TlCu3S2 [P-3m1] by r2SCAN => formation energy from the elements -0.29 eV/atom [measured: TlCu3S2 (C2/m): formation enthalpy -159 kJ/mol (298 K, EMF)]
1T-VSe2 [P-3m1], -0.8% biaxial strain in the (0001) plane by PBEsol+DMFT => max. long-lived d moment (PM state) 0.594 μB, max. d-shell μ<sub>inst</sub> 1.920 μB, quasi-particle mass in units of the bare band mass 1.578
tetragonal Zn<sub>2</sub>Pt<sub>3</sub>Mo [P4/mmm] by PET-OMat-S (machine-learned potential) (remark: without LO-TO splitting) => highest phonon wavenumber at q = 0 (without LO–TO splitting) 217 cm⁻¹
Ir4Mg4AlB [C2/m] by PET-OMAD-S (machine-learned potential) => arithmetic mean of the Voigt and Reuss shear moduli 56.33 GPa, isotropic Young's modulus in the Voigt–Reuss–Hill (VRH) scheme 148.2 GPa, Poisson's ratio from the Hill-averaged bulk and shear moduli 0.316, v<sub>L</sub> (polycrystal) 4.657 km s⁻¹, aggregate shear-wave velocity V<sub>S</sub> 2.417 km s⁻¹, Θ<sub>D</sub> (elastic) 322.6 K
MgTiCu4In2 [P4/mmm] by PET-OMat-S (machine-learned potential) (remark: without LO-TO splitting) => highest phonon wavenumber at q = 0 (without LO–TO splitting) 244 cm⁻¹
trigonal AlYMgGe<sub>2</sub> [P3m1] by LDA => lowest optical-branch frequency at the BZ center (negative for an imaginary mode) 118.1 cm⁻¹
trigonal Al<sub>2</sub>InN<sub>3</sub> [P3m1], (10-10) in-plane biaxial strain of +0.75% by PBEsol (remark: doubtful) => ε<sub>s</sub> 10.4
rhombohedral ordered In<sub>0.2</sub>Ga<sub>0.8</sub>P<sub>0.2</sub>As<sub>0.8</sub> [R3m], (0001) in-plane biaxial strain of -0.75% by PET-OMAD-S+D3(BJ) (machine-learned potential) (remark: without LO-TO splitting) => highest phonon wavenumber at q = 0 (without LO–TO splitting) 362 cm⁻¹